Calculated properties

According to DFT (r2SCAN), orthorhombic TiMo₂Si₃ (#38) (+0.75% uniaxial strain along [010]) has a volume of 14.3 Å³ per atom.

According to DFT (PBEsol), tetragonal Zn₂Nb (#139) has a volume of 14.8 Å³ per atom. As measured, Zn2Nb (P63/mmc) has a volume of 15.02 Å³/atom (diffraction).